Computed values

Within r2SCAN, Ti3Ru2Al in P4/mmm is found to have a density of 6.929 g/cm3, an avg. NN distance rNN of 2.655 Å, a cell length a of 3.109 Å, a lattice parameter c of 9.242 Å and a mean distance between the ruthenium site and the 12 closest atoms of 2.799 Å.

Within LDA, WHfS2Te2 in P-3m1 is found to have a DOS near EF (about ±0.4 eV) of 0.464 states/eV per atom.

Within TPSS, B2 W0.5Mo0.5 (-1% biaxial strain in the (001) plane) is found to have a DOS near EF (about ±0.2 eV) of 0.512 states/eV per atom, an average Fermi velocity of 6.440 10⁵ m/s, a ΔE vs. the undeformed cell of 5.685 meV/atom and an average in-plane stress (σxx + σyy)/2 (tensile > 0) of -5.909 GPa.

tetragonal BTO (+1.2% uniaxial strain along [110]) was studied in PBEsol, where its cell length a equals 3.981 Å, its lattice parameter c equals 4.010 Å, its density equals 6.093 g/cm3, its avg. NN distance rNN equals 2.096 Å and its average strain perpendicular to the loading direction equals -0.383 %. Experiment gives unstrained BaTiO3 (tetragonal perovskite, P4mm) a = 3.99, c = 4.04 Å. Experiment gives unstrained BaTiO3 (tetragonal, P4mm) a density of 5.9988 g/cm³ (single crystal, 298 K).

PbAs2S4 in R-3m was studied in GAM (remark: doubtful), where its mean high-frequency relative permittivity equals 16.06 and its long-wavelength index of refraction (isotropic average) equals 4.008.

Within optB88-vdW, ordered Ge0.75Sn0.25Se0.25Te0.75 in R3m is found to have an effective mass of electrons of 0.26 m_e.

Within PBEsol, Ta3FeCo7Sn in R3m (at 12 GPa) is found to have a volumetric strain of -4.437 %.

Within r2SCAN, ZrVCu2Sn4 in P4mm is found to have a lowest zone-center optical phonon frequency (negative if imaginary) of 50.38 cm-1.

MoP2 in Cmc21 was studied in r2SCAN+D3(BJ), where its mean atomic volume equals 14.5 Å3/atom.

Within AK13, SrFeSb2O6 in R3 (remark: doubtful) is found to have a directional harmonic mean hole mass ⟨1/mh*⟩⁻¹ of 3.762 m_e.

Within WC, MgAu2Ga in P63/mmc (+1% biaxial strain in the (11-20) plane) is found to have a mean atomic volume of 18.3 Å3/atom. In the lab, unstrained MgAu2Ga (P63/mmc) shows a volume of 17.91 Å³/atom (297 K, diffraction).

Pt7Co in I4/mmm was studied in LDA (remark: not the ground state), where its DOS near EF (about ±0.4 eV) equals 1.499 states/eV per atom and its maximum site-projected spin moment equals 1.987 μB.